Calculated properties

r²SCAN run on ZnPdO2 (space group R-3m) finished: lattice constant a = 2.970 Å, lattice constant c = 18.14 Å, density = 7.327 g/cm³, mean distance to the nearest neighbour = 1.954 Å, mean distance from Pd to its 2 nearest neighbours = 1.927 Å
r²SCAN run on Hf4GaSn (space group Pbcm), 2 + 2 superlattice finished: reflectance at 589 nm = 42.57 %, refractive index at 589 nm = 3.333, extinction coefficient at 589 nm = 2.107, refractive index at 193 nm = 2.467, extinction coefficient at 193 nm = 2.499
HSE06 run on marcasite-type ruthenium dinitride finished: elastic Debye temperature = 779.8 K
r²SCAN run on TiZrHf2N2 (space group P2/m), 2/2 superlattice finished: density = 9.660 g/cm³, mean distance to the nearest neighbour = 2.217 Å, lattice constant a = 5.526 Å, lattice constant b = 3.190 Å, lattice constant c = 10.22 Å, β of the conventional cell = 90.15 °
PBEsol run on IrCoLiSi (space group P3m1), 3/3 superlattice finished: density of states within about 0.4 eV of the Fermi level = 0.533 states/eV per atom, shear modulus (Hill average) = 124.0 GPa, Young's modulus (Hill average) = 312.5 GPa, Poisson's ratio (Hill average) = 0.260, longitudinal speed of sound in a polycrystal = 5.950 km/s, transverse speed of sound in a polycrystal = 3.388 km/s
optPBE-vdW run on In2Cu2PtPdZr2 (space group P-4m2), 1/1 superlattice finished: volume = 17.8 Å³ per atom
PET-OMat-S (machine-learned potential) run on Ni6VTa (space group Pmm2), 1/1 superlattice finished: elastic Debye temperature = 427.3 K
rev-vdW-DF2 run on 3R-NbS2 (space group R3m) finished: density of states within about 0.4 eV of the Fermi level = 0.723 states/eV per atom, shear modulus (Hill average) = 27.99 GPa, Young's modulus (Hill average) = 71.57 GPa, elastic constant C11 = 178.2 GPa, elastic constant C12 = 65.26 GPa, elastic constant C13 = 11.98 GPa
OFR2 run on Au2Cr3V3 (space group R-3), 2/2 superlattice (remark: doubtful: it includes the strain energy of another functional's geometry) finished: formation energy = 0.14 eV per atom
PET-MAD-S 1.6 (machine-learned potential) run on Sn2CaS3 (space group P-3m1) finished: elastic constant C44 = 45.02 GPa, highest zone-centre vibration of the computed cell = 268.3 cm⁻¹, Poisson's ratio (Hill average) = 0.272, longitudinal speed of sound in a polycrystal = 4.894 km/s, transverse speed of sound in a polycrystal = 2.739 km/s, elastic Debye temperature = 312.6 K
MACE-MPA-0 (machine-learned potential) run on Ga2B2P3Sb (space group P3m1) finished: formation energy = -0.02 eV per atom
PBEsol run on CoTi (space group Pm-3m) finished: density of states within about 0.4 eV of the Fermi level = 1.144 states/eV per atom, spin polarisation near the Fermi level = 12.13 %, largest spin moment on one atom = 0.750 μB
MACE-MPA-0 (machine-learned potential) run on NbTaAs4 (space group P2/c), 2/2 superlattice finished: bulk modulus = 146 GPa
r²SCAN run on tungsten diboride (space group R-3m) finished: volume = 9.2 Å³ per atom; vs experiment: WB2 (P6/mmm): volume = 8.03 Å³/atom (diffraction)
r²SCAN run on Mg2SrAsP (space group Cmmm), 1/1 superlattice (remark: doubtful) finished: hole mass (harmonic mean over directions) = 0.507 m_e
PET-OMat-S (machine-learned potential) run on PbCoMnZr (space group F-43m) (remark: not the ground state) finished: volume = 16.1 Å³ per atom
PBEsol run on NiCoHf2 (space group P21/m) finished: volume = 15.4 Å³ per atom
HLE16 run on GaInAsSb (space group P2221) (remark: doubtful) finished: refractive index at 193 nm = 1.022
SevenNet-l3i5 (machine-learned potential) run on RhLaSr (space group Cmcm) finished: formation energy = -0.53 eV per atom
WC run on AgCuCs3I (space group P4/mmm), 1/1 superlattice (remark: doubtful: it includes the strain energy of another functional's geometry) finished: formation energy = -0.38 eV per atom
HSE06 run on Cd2HgMgSe4 (space group I-4), 1/1 superlattice finished: density = 5.590 g/cm³, mean distance to the nearest neighbour = 2.610 Å, lattice constant a = 6.108 Å, lattice constant c = 12.19 Å, mean distance from Mg to its 4 nearest neighbours = 2.577 Å, mean distance from Hg to its 4 nearest neighbours = 2.676 Å
PBEsol run on CoAg2NiAl4 (space group Pmmm) finished: formation energy = -0.37 eV per atom
LAK run on In3Au2 (space group P-3m1) finished: density of states within about 0.4 eV of the Fermi level = 0.348 states/eV per atom
MACE-MPA-0 (machine-learned potential) run on Lu2NiIrAl4 (space group C2/m), 2 + 2 superlattice finished: volume = 17.6 Å³ per atom
r2SCAN+D3(BJ) run on HgSnSe2, nanosheet, bilayer, 0° twist, Se atop Sn finished: binding energy of the two layers = 0.295 J/m²
PET-OMat-S (machine-learned potential) run on AgRuRh2Co2 (space group Pmm2), 1 + 1 superlattice finished: elastic Debye temperature = 383.0 K
AM05 run on K6OSe2 (space group P-3m1) finished: hole mass (harmonic mean over directions) = 1.318 m_e
LAK run on Sn2Ta3Zr (space group Fmm2) finished: density of states within about 0.4 eV of the Fermi level = 0.598 states/eV per atom
optB88-vdW run on CdAgCuAuSc4 (space group R3m), 1/1 superlattice (remark: doubtful: it includes the strain energy of another functional's geometry) finished: formation energy = -0.45 eV per atom
r²SCAN run on LiTaFeSn (space group F-43m) finished: hole mass (harmonic mean over directions) = 0.848 m_e
rSCAN run on chalcopyrite CuBSe2 (space group I-42d) finished: formation energy = -0.18 eV per atom
HSE06 run on ZnNi4Ta (space group F-43m) finished: calculated band gap = 0.00 eV